Calculated properties

Crystal & Symmetry & Case & Theory & Atomic volume [Å3/atom] & experiment \\
\hline
monoclinic BaCuMnTe$_{3}$ & P2$_{1}$/m, No. 11 & - & SevenNet-0 (machine-learned potential) & 29.7 & - \\
PbCa2NP & P4/mmm & - & SevenNet-l3i5 (machine-learned potential) & 22.0 & - \\
cubic TiRu$_{7}$ & Fm$\bar{3}$m, No. 225 & - & r²SCAN & 13.8 & - \\
Rh2ZnPtBi8 & I4/mmm & - & GGA-PBEsol & 25.4 & - \\
orthorhombic In$_{2}$Ga$_{3}$As$_{2}$Bi$_{3}$ & Imm2, No. 44 & +0.75% (001) biaxial strain & SevenNet-0 (machine-learned potential) & 31.9 & - \\
cubic Pt$_{3}$Al & Pm$\bar{3}$m, No. 221 & +0.8% (110) biaxial strain & LDA & 14.4 & - \\
monoclinic PdNi$_{7}$Si$_{8}$ & Cm, No. 8 & +2% (010) biaxial strain & GGA-PBEsol & 12.3 & - \\
monoclinic ordered Ga$_{0.4}$Al$_{0.6}$P & Cm, No. 8 & - & r²SCAN & 20.4 & - \\
monoclinic C$_{4}$H$_{9}$N$_{5}$ & C2/c, No. 15 & - & optB88-vdW & 8.4 & volume 8.69 Å³/atom (150 K, diffraction) \\
rhombohedral ordered Mg$_{0.25}$Cd$_{0.5}$Zn$_{0.25}$Te & R3m, No. 160 & - & PET-OMAD-S (machine-learned potential) & 32.4 & - \\
orthorhombic Sn$_{2}$Si$_{4}$C$_{3}$Ge$_{3}$ & Pmm2, No. 25 & +1% (010) biaxial strain & r²SCAN & 17.5 & - \\
LaAu4Cd3 & P4/mmm & - & PET-OMat-S (machine-learned potential) & 24.1 & - \\
zinc-blende tungsten monocarbide & - & - & r²SCAN & 12.9 & WC (P-6m2): volume 10.38 Å³/atom (diffraction) \\
monoclinic Cu$_{4}$AlGa$_{2}$BS$_{8}$ & C2, No. 5 & -1% (001) biaxial strain & r²SCAN & 17.1 & - \\
orthorhombic In$_{4}$GaScN$_{6}$ & Pmm2, No. 25 & - & GGA-PBEsol & 14.5 & - \\
AgAl3Bi2Se2 & P-4m2 & at 2 GPa & HSE & 27.3 & - \\